Simulation summary

With PBE+D3(BJ), we obtain for AgF₂HLi₂ [P3̄m1] (-1.5% biaxial strain parallel to (0001)) a DOS within ~0.2 eV of E_F of 0.059 states/eV per atom, a strain energy of 1.792 meV/atom and a ⟨σ_∥⟩ (tension positive) of -1.963 GPa.
Calculations on BaCsI₃ [Pnma] (lattice fixed to that of CsPbI₃) with PBE0@PBE yield a computed bandgap energy of 4.8 eV.
With DFT (PBEsol), we obtain for CuPr₂S₄ [I4/mmm] a magnetization M of 0.5 Bohr magnetons per atom.
With AM05, we obtain for Ge₂N₂O [Cmc2₁] (-3% biaxial strain parallel to (010)) an electron effective mass m* of 0.33 mₑ.
Experimentally, GaAlO3 (alloy, R-3c) has a band gap of 6.45 eV (film, XPS energy-loss onset). With HSE06@PBE, we obtain for GaAlO3 [R3m] (+1.6% biaxial strain in the (11-20) plane, other dimensions held) a computed minimum direct band gap of 4.422 eV.
Calculations on AlIn₂O₆Sc [R3] (+1.2% biaxial strain parallel to (101̄0)) with DFT (PBEsol) (remark: doubtful) yield a harmonic average of the effective mass of holes over crystal directions of 2.229 mₑ.
With PBE+D3(BJ), we obtain for 1T-HfSe₂ [P3̄m1] a mean atomic volume of 24 Å^3/atom.
As measured, unstrained O2Ti (brookite, Pbca) has a band gap of 3.2 eV. Calculations on brookite (O₂Ti) (shear strain of +1.8% between the [010] and [001] directions) with WC yield a computed bandgap energy of 2.3 eV.